DFT results

FeNi(11-20) (space group P-6m2), 6.3 Å film / vdW-DF-C09 / calculated E_g 0.0 eV
vacancy-ordered double perovskite Rb2SnBr6 (space group Fm-3m) / HSE06@PBE / calculated E_g 2.3 eV
IrRh3As4I4, sheet / GGA-PBEsol / calculated E_g 0.0 eV
cesium silver indium chloride double perovskite / GGA-PBEsol / calculated E_g 0.8 eV
ordered W0.5Mo0.5S2 (space group Cm), ultrathin sheet, 2 layers / vdW-DF-cx / calculated E_g 1.2 eV; vs experiment: W0.5Mo0.5S2 (alloy, P63/mmc): band gap = 2.2 eV (1 layer, 300 K, scanning tunnelling spectroscopy)
LaAgO2(11-20) (space group P6_3/mmc), 7.7 Å film / GGA-PBE / calculated E_g 2.5 eV
WMo2S6 (space group Cm), ultrathin sheet, 3 layers / r²SCAN+D3(BJ) / calculated E_g 1.1 eV
AuCuIn8(010) (space group C222), 11.9 Å film / GGA-PBEsol / calculated E_g 0.0 eV
TaWMo2(110) (space group Fm-3m), 9.0 Å film / LDA (VWN) / calculated E_g 0.0 eV
wurtzite AlN (space group P63mc), (10-10) surface, 5.4 Å film / HSE06+D3(BJ) / calculated E_g 3.7 eV; vs experiment: bulk AlN (adamantine, P63mc): band gap = 6.2 eV (300 K)
ordered Al0.25In0.75P0.5As0.5 (space group Pm) / HSE / calculated E_g 1.0 eV
O1-CoO2 (space group P-3m1), sheet, 5 layers / PBE+D3(BJ) / calculated E_g 0.0 eV
BaPbSn2O6 (space group Pmm2) / GGA-PBEsol / calculated E_g 0.6 eV
α-cristobalite SiO2 (space group P41212) / PBE0@PBE / calculated E_g 8.3 eV; vs experiment: SiO2 (quartz, P3121): band gap = 9.0 eV (approximate)
Cs2SnBr2I4(110) (space group Imm2), 20.6 Å film / HSE06@PBE / calculated E_g 1.4 eV; vs experiment: Cs2SnBr2I4 (alloy, Fm-3m): optical gap = 1.4 eV (film, UV-vis-NIR absorption edge)
Ca2MgPbGe2 (space group P-4m2) / LDA / calculated E_g 0.0 eV
KO3Br (space group R3m) / HSE / calculated E_g 5.2 eV
ordered PtSe0.5S0.5Te, ultrathin sheet / GLLB-SC / calculated E_g 1.3 eV
In2AlAsSb2 (space group Cm) / GGA-PBE / calculated E_g 0.0 eV
ordered BaSe0.25S1.75 (space group P1) / r²SCAN / calculated E_g 1.7 eV
ullmannite-type NiSbSe / r²SCAN / calculated E_g 0.0 eV
MgIn2N2 (space group R-3m), (11-20) surface, 8.3 Å film / GGA-PBE (remark: doubtful: the gap is so narrow that the bands may be crossed or inverted) / calculated E_g 0.0 eV
NiAl, (110) film, about 12 Å thick, with Cu for the outermost Al / LDA / calculated E_g 0.0 eV
corundum-type indium oxide / r²SCAN / calculated E_g 1.8 eV; vs experiment: optical gap = 3.7 eV (corundum (α))
BaFe2S4(100) (space group I4/m), 3.6 Å film / RPBE (remark: doubtful) / calculated E_g 0.0 eV
silver indium sulfide (AgInS2) (space group C2/m) / r²SCAN+D4 / calculated E_g 0.4 eV; vs experiment: AgInS2 (phase not stated): band gap = 1.87 eV (approximate)
AlIn2GaAsP3 (space group Cm) / LDA / calculated E_g 0.8 eV
W3Ge2Si4 (space group C2/m) / GGA-PBEsol / calculated E_g 0.0 eV
SrSnN2(100) (space group P4/nmm), 8.0 Å film / GGA-PBE / calculated E_g 0.2 eV
lutetium niobate (LuNbO4) (space group I4_1/amd) / GGA-PBEsol / calculated E_g 4.0 eV
MgAl2O4 spinel (space group Fd-3m) / HSE06@PBE / calculated E_g 6.8 eV
SnSSe (space group Cm), ultrathin sheet, 2 layers / GLLB-SC / calculated E_g 1.6 eV; vs experiment: SnSSe (alloy, P-3m1): band gap = 1.59 eV (nanostructure, diffuse reflectance)